Calculated properties

formula	symmetry	case	theory	remark	result	experiment
c-BP	-	+0.75% (110) biaxial strain	r2SCAN	-	harmonic average of the effective mass of holes over crystal directions 0.267 m₀; E<sub>strained</sub> − E<sub>unstrained</sub> 1.728 meV atom⁻¹; average in-plane stress (tensile positive) 3.310 GPa	-
O3-CoNaO<sub>2</sub>	R-3m	+1% (0001) biaxial strain	mBJ	-	average electron effective mass 1.85 m₀	-
Be<sub>5</sub>Pd	F-43m	-	PBEsol	without LO-TO splitting	highest phonon wavenumber at q = 0 (without LO–TO splitting) 870 cm^-1	-
hexagonal B<sub>2</sub>Ti	-	pressurized to 5 GPa	PBEsol	without LO-TO splitting	highest phonon wavenumber at q = 0 (without LO–TO splitting) 924 cm^-1	-
zinc-blende AlP	F-43m	at 1.5 GPa	PBEsol	-	Poisson's ratio (Voigt–Reuss–Hill average) 0.288; speed of sound (longitudinal, polycrystalline) 8.022 km s⁻¹; transverse acoustic velocity v<sub>T</sub> in polycrystalline form 4.380 km s⁻¹; Debye temperature from elastic wave velocities 534.8 K	AlP (F-43m) at ambient pressure: Debye temperature 687 K (300 K)
AgAl6	R-3	-	PBE	-	electronic density of states near the Fermi level (within about 0.2 eV) 0.351 states/eV per atom	-
B2 YAu	Pm-3m	-	r2SCAN	-	cell volume per atom 23.0 Å³/atom	volume 22.54 Å³/atom (diffraction)
ordered Ga<sub>0.5</sub>Al<sub>0.5</sub>N	R-3m	-	PBEsol	-	K<sub>0</sub> 248 GPa	-